At the HSE06@PBE level, silver(I) tellurite (C2/m, monoclinic) (uniaxially strained by -3% along [100]) shows a theoretical direct band gap of 2.514 eV.
According to r²SCAN, wurtzite gallium monophosphide (-0.75% isotropic strain within the (0001) plane) (remark: without LO-TO splitting) has a highest Γ-point phonon frequency of 378 cm-1. As measured, unstrained GaP (zinc blende, F-43m) has a highest zone-centre phonon of 367 cm⁻¹ (Raman spectroscopy).
According to PBEsol, Heusler Co₂MnSi (Fm-3m, cubic) has a density of states within about 0.2 eV of the Fermi energy of 0.300 states/eV per atom, an average v_F of 5.189 10⁵ m/s, a spin polarization P close to the Fermi level of 97.04 %, a Voigt–Reuss–Hill shear modulus of 120.2 GPa, a Young's modulus E in the Hill approximation of 309.9 GPa and an elastic tensor component C11 of 350.1 GPa.
At the PBEsol level, H4 Na2 Pt1 (I4/mmm, tetragonal) shows a cell volume per atom of 13 Å3/atom. As measured, H4 Na2 Pt1 (I4/mmm) has a volume of 13.49 Å³/atom (diffraction).
According to rev-vdW-DF2, F2 Pb1 S2 Si1 (Pmn2₁, orthorhombic) has an E_form of -1.5 eV per atom.
According to Stillinger-Weber (force field), Cd3 Se1 Te2 (P6₃mc, hexagonal) has a cell volume per atom of 32 Å3/atom.
At the PBE level, titanium nickelide (Pm-3m, cubic) (fixed TiPt cell) shows a magnetic moment per atom of 0.0 μB per atom.
According to SevenNet-l3i5+D3(BJ) (machine-learned potential), MgO (P42/mnm) has a cell volume per atom of 12 Å3/atom. In experiments on MgO (Fm-3m), the volume is 9.35 Å³/atom (300 K, diffraction).
According to PBEsol, In1 N2 Sc1 (Pmm2, orthorhombic) (ε_biax = +1.5% in the (001) plane, all other strains zero) has a mean nearest-neighbour distance of 2.270 angstrom, a shortest N–neighbor distance in the first coordination shell of 2.217 angstrom and a distance from nitrogen to the furthest atom in its first coordination sphere of 2.352 angstrom.
At the PBE level, Ca1 F4 Mg1 (P4/mmm, tetragonal) shows an E_form of -3.8 eV per atom.
According to PBE, As1 P1 Ta2 (Imm2, orthorhombic) (+0.8% isotropic strain within the (100) plane) (remark: doubtful: the k-mesh, or the interpolation on it, may be too coarse) has a density of states within about 0.2 eV of the Fermi energy of 0.132 states/eV per atom.
At the MACE-MPA-0 (machine-learned potential) level, Cu2 Ge1 Li4 Sb1 (P-4m2, tetragonal) (+3.6% isotropic strain within the (100) plane) shows an E_strain of 14.72 meV/atom and an average of the two in-plane principal stresses (tension taken as positive) of 4.086 GPa.
At the r²SCAN level, Bi3 Sb2 Te5 (R-3m, rhombohedral) (remark: doubtful: it includes the strain energy of another functional's geometry) shows an E_form of 0.0 eV per atom.
At the PBE level, Ba1 Cl2 F2 Sr1 (Imma, orthorhombic) shows a hole effective mass m_h* harmonically averaged over directions of 1.495 m₀.
At the PBE level, Al3 As4 B1 (P-43m, cubic) shows a cell volume per atom of 21 Å3/atom.
At the r²SCAN level, NaLiHg (P-6m2) shows an E_form of -0.2 eV per atom.
According to r²SCAN, C1 N1 Ti2 (P4/mmm, tetragonal) has a cell volume per atom of 10 Å3/atom.
At the PBEsol level, Co3 Ni3 Pd1 Zn1 (P4mm, tetragonal) shows a cell volume per atom of 11 Å3/atom.
At the PET-MAD-S 1.6 (machine-learned potential) level, 24R-carborundum (+2.4% isotropic strain within the (10-10) plane) shows an E_strain of 17.80 meV/atom and an average of the two in-plane principal stresses (tension taken as positive) of 11.22 GPa.
According to RPBE, C1 N1 Zr2 (R-3m, rhombohedral) (-0.5% isotropic strain within the (0001) plane) has a cell volume per atom of 13 Å3/atom.
At the MACE-MPA-0 (machine-learned potential) level, Fe2 Ni2 Pd1 Pt3 (Pmmm, orthorhombic) shows a cell volume per atom of 14 Å3/atom.
According to r²SCAN, C3 N3 Nb1 Ti5 (Cm, monoclinic) (uniaxially strained by -2.4% along [100]) has a distance from carbon to the furthest atom in its first coordination sphere of 2.172 angstrom and a ⟨ε_⊥⟩ of 0.565 %.
According to PBEsol, F1 H1 Pb1 (F-43m, cubic) has a cell volume per atom of 16 Å3/atom.
At the PBE level, In1 Pt2 (Fd-3m, cubic) shows a bulk modulus B of 149 GPa.